First-principles data

## tin(IV) nitride (R-3m)
r2SCAN meta-GGA results
remark: without LO-TO splitting
highest-frequency Γ mode without LO–TO splitting: 656 cm-1

## Ti2Au3 (C2/m)
DFT (PBEsol) results
remark: without LO-TO splitting
highest-frequency Γ mode without LO–TO splitting: 229 cm-1

## scandium indium sulfide ScInS2 (P63/mmc), -1.5% equibiaxial strain in (0001)
PET-OMAD-S (machine-learned potential) results
remark: without LO-TO splitting
highest-frequency Γ mode without LO–TO splitting: 360 cm-1

## cesium cobalt phosphide CsCo2P2 (I4/mmm), +1.6% [001] uniaxial strain, lateral dimensions fixed
PET-OMat-S (machine-learned potential) results
remark: without LO-TO splitting
highest-frequency Γ mode without LO–TO splitting: 375 cm-1

## lanthanum copper germanide LaCuGe3 (I4mm)
DFT (PBEsol) results
remark: without LO-TO splitting
highest-frequency Γ mode without LO–TO splitting: 234 cm-1

## L21 Co2FeAl, under uniaxial strain of -1.5% in the [111] direction
EAM (force field) results
remark: without LO-TO splitting
highest-frequency Γ mode without LO–TO splitting: 354 cm-1

## Ag2CdGeS4 (I-42m), under uniaxial strain of -1% in the [100] direction
HSE06 hybrid DFT results
remark: without LO-TO splitting
highest-frequency Γ mode without LO–TO splitting: 382 cm-1

## sodium tantalum nitride NaTaN2 (R-3m), at a pressure of 10 GPa
DFT (PBEsol) results
remark: without LO-TO splitting
highest-frequency Γ mode without LO–TO splitting: 696 cm-1

## CuGaSi2O6 (R32)
HSE06 hybrid DFT results
remark: without LO-TO splitting
highest-frequency Γ mode without LO–TO splitting: 885 cm-1

## vanadium niobium molybdenum phosphide VNbMoP3 (R3), +1.6% biaxial strain parallel to (0001), zero out-of-plane strain
HSE06 hybrid DFT results
remark: without LO-TO splitting
highest-frequency Γ mode without LO–TO splitting: 412 cm-1

## BeCd4Se3Te2 (Imm2), at a pressure of 2 GPa
PET-OMat-S (machine-learned potential) results
remark: without LO-TO splitting
highest-frequency Γ mode without LO–TO splitting: 442 cm-1

## Mg3VO4 (P2/c), -3.6% biaxial strain in the (100) plane
r2SCAN meta-GGA results
remark: without LO-TO splitting
highest-frequency Γ mode without LO–TO splitting: 634 cm-1

## Ti2Mo2N3 (I4/mmm)
PET-OMat-S (machine-learned potential) results
remark: without LO-TO splitting
highest-frequency Γ mode without LO–TO splitting: 643 cm-1

## hexagonal-diamond germanium
r2SCAN meta-GGA results
remark: without LO-TO splitting
highest-frequency Γ mode without LO–TO splitting: 295 cm-1
observed: highest zone-centre phonon 299 cm⁻¹ (4-layer polytype, powder, Raman)

## Sc-Ti-Co compound ScTiCo4 (F-43m)
PET-OMat-S (machine-learned potential) results
remark: without LO-TO splitting
highest-frequency Γ mode without LO–TO splitting: 339 cm-1

## CH2As4 (Pm)
rev-vdW-DF2 results
remark: without LO-TO splitting
highest-frequency Γ mode without LO–TO splitting: 2967 cm-1

## In2Ga3AsSb4 (Imm2)
PET-OMat-S (machine-learned potential) results
remark: without LO-TO splitting
highest-frequency Γ mode without LO–TO splitting: 213 cm-1

## Ba2LaNbO6 (C2/m)
r²SCAN+D3(BJ) results
remark: without LO-TO splitting
highest-frequency Γ mode without LO–TO splitting: 771 cm-1

## Ag-Ir-Cu compound Ag4IrCu (I422), lattice fixed to that of Mg4IrCu
PET-OMat-S (machine-learned potential) results
remark: without LO-TO splitting
highest-frequency Γ mode without LO–TO splitting: 194 cm-1

## RuPSe (P21/c), at 9 GPa
DFT (PBEsol) results
remark: without LO-TO splitting
highest-frequency Γ mode without LO–TO splitting: 423 cm-1

## Li-Zr-Bi compound LiZrBi (P4/nmm), lattice fixed to that of ScZrBi
r2SCAN meta-GGA results
remark: without LO-TO splitting
highest-frequency Γ mode without LO–TO splitting: 239 cm-1

## Zr-Ta-Mo compound ZrTa2Mo (P4/mmm)
DFT (PBEsol) results
remark: without LO-TO splitting
highest-frequency Γ mode without LO–TO splitting: 212 cm-1

## cadmium manganese sulfide Cd2MnS3 (P63mc), +1% equibiaxial strain in (11-20)
r2SCAN meta-GGA results
remark: not the ground state; without LO-TO splitting
highest-frequency Γ mode without LO–TO splitting: 321 cm-1

## BeMg4S5 (I-4m2)
DFT (PBEsol) results
remark: without LO-TO splitting
highest-frequency Γ mode without LO–TO splitting: 532 cm-1